First-principles data

When Th₅Sn₃ [No. 193] is calculated with r²SCAN, the average volume per atom is 31.3 A^3/atom. When it is measured, the volume is 30.53 Å³/atom (diffraction).